compound  space group  system  theory  remark  result  lab value
Fe5Co2MnNi2  P4/mmm  -  r2SCAN  -  DOS near E_F (about ±0.2 eV) 0.791 states/eV per atom; spin polarisation near the Fermi level -65.60 %; maximum local spin moment 3.208 μB  -
Co₂CuO₂S₂  Imma  -  SevenNet-0 (machine-learned potential)  doubtful: it relaxed to a cell whose proportions differ from the given one's by over 8%  arithmetic mean of the Voigt and Reuss shear moduli 34.07 GPa; Hill-averaged Young's modulus 94.05 GPa; ν (Hill average) 0.380; aggregate compressional wave velocity V_P 5.479 km s⁻¹; shear sound speed (polycrystalline) 2.407 km s⁻¹; Debye temperature from elastic constants 361.6 K  -
4H-CSi  -  starting from the P63mc structure  WC  -  K_0 219 GPa  bulk modulus 220 GPa (4H, 300 K)
Ba₃O₉Ti₂Zr  Cmmm  -2.4% equibiaxial strain in (001), other strain components zero  revTPSS  -  electron effective mass 0.60 mₑ  -
Al₂O₆SrZr  P4/mmm  -  PBEsol  -  reciprocal of the direction-averaged inverse hole effective mass 0.770 mₑ  -
O₆Sc₂SrTi  Imm2  -  rigid-ion Morse (force field)  -  K_0 137 GPa  -
NiPd₂PtSi₄  Pm  (001) biaxial strain, ε = -1.5%  PBE  -  DOS near E_F (about ±0.2 eV) 0.280 states/eV per atom  -
Si2CGe  P-6m2  -  HSE06  -  theoretical E_gap 0.00 eV  -
BiLiO₆Sn₂  P4/mmm  -  MACE-MPA-0 (machine-learned potential)  -  arithmetic mean of the Voigt and Reuss shear moduli 67.12 GPa; Hill-averaged Young's modulus 175.2 GPa; C11 274.1 GPa; C12 76.48 GPa; C13 94.14 GPa; C33 271.6 GPa  -
CoNiSi  F4̄3m  -  PBEsol  -  volume 12.4 Å^3/atom  -
ordered In₀.₇₅Al₀.₂₅P  P4̄3m  (001) biaxial strain, ε = +1.2%  r2SCAN  -  wavenumber of the lowest-lying optical phonon at the Brillouin zone centre (negative if imaginary) 70.98 1/cm; relative permittivity ε_r (electronic contribution, averaged over directions) 8.996  -
spinel Co₃S₄  -  +1.5% equibiaxial strain in (110), other strain components zero  PBE  -  mean nearest-neighbour distance 2.188 Å; shortest Co–X distance (X in the first shell) 2.152 Å; d_max from Co to its first coordination shell 2.280 Å  -
O₃SnZn  P2/c  -3% equibiaxial strain in (001), other strain components zero  PBE  -  strain-induced change in total energy 20.93 meV per atom; average in-plane stress (tensile positive) -10.14 GPa  -
ScAlIn2O6  R3  -  PBEsol  doubtful  reciprocal of the direction-averaged inverse hole effective mass 2.461 mₑ  -
GeO₃Sn  Amm2  P = 7.5 GPa  PBE  -  d_max from Sn to its first coordination shell 2.142 Å; relative volume change -5.675 %  -
alpha-quartz O₂Si  P3₂21  -  PBE  -  volume 13.4 Å^3/atom  volume 12.56 Å³/atom (diffraction)